orthorhombic ZnGeN2 in Pna21 was studied in HSE06, where its theoretical direct gap E_g^dir equals 3.25 eV and its theoretical electronic band gap E_g with SOC included equals 3.25 eV. When ZnGeN2 (Pna21) is measured, the band gap is 3.4 eV (beta-NaFeO2-type orthorhombic, powder, UV-vis diffuse reflectance) and the band gap is 3.42 eV (powder).

Within r²SCAN, ReCoOs2 in Pmmn is found to have an atomic volume of 13.3 Å³ per atom.

Y3Mg2AlSi2O12 in I41/acd was studied in HSE06, where its theoretical direct gap E_g^dir equals 5.70 eV.

Within r²SCAN, the neutral V_{N} defect in tetragonal KCa14B5N15 in P4/m is found to have a net moment change per monovacancy (ΔM_vac) of -0.62 μB.

Within r²SCAN, α-ThSi2-type LaGe2 is found to have a mass per unit volume of 6.52 g/cm³, a decomposition energy ΔE_d (compound minus competing phases) of 16 meV per atom, a cohesive energy per atom of 4.64 eV per atom and a Fermi-level density of states of 0.39 per eV per atom. When it is measured, the density is 7.059 g/cm³ (α-ThSi2 type, pycnometric).

A (1 1 0)-oriented surface of triclinic Zr2Fe3Ni in P1 was studied in r²SCAN, where its surface energy σ equals 2.33 J/m2.

Within PBEsol, a (2 1 1)-oriented surface of inverse spinel Mg2TiO4 in Imma is found to have a surface energy σ of 1.23 J/m2.

Within HSE06, triclinic TaSbO4 in P-1 is found to have a theoretical direct gap E_g^dir of 3.80 eV and a theoretical electronic band gap E_g with SOC included of 3.70 eV. Experimentally, TaSbO4 (Pna21) has a band gap of 3.7 eV (powder, diffuse reflectance).